Calculated properties

Measurements on GaInO3 (P63/mmc) find a volume of 11.42 Å³/atom (diffraction). Within MACE-MPA-0+D3(BJ) (machine-learned potential), GaInO3 (R-3) is found to have a volume of 11.3 Å³ per atom.
scheelite SrWO4 (I41/a) was studied in PET-MAD-S 1.6 (machine-learned potential), where its volume equals 14.6 Å³ per atom.
MgCdZn2O4 (Cm, no. 8) (-1.5% uniaxial deformation along [010]) was studied in PET-OMat-S (machine-learned potential), where its volume equals 13.4 Å³ per atom.
CsCl-type MgLi was studied in PBEsol, where its volume equals 19.9 Å³ per atom.
Within PBE+U, PbVP2O8 (C2/c) is found to have a volume of 13.6 Å³ per atom.
Within PBEsol+D3(BJ), CsN2 (I4/mmm, no. 139) is found to have a volume of 23.8 Å³ per atom.
Within MACE-MPA-0 (machine-learned potential), Bi2FeAlO6 (R3, no. 146) is found to have a volume of 12.4 Å³ per atom.
Within LDA, ReMoO6 (P4/mmm, no. 123) (biaxial ε_∥ = -2%, (001) plane) is found to have a volume of 12.6 Å³ per atom.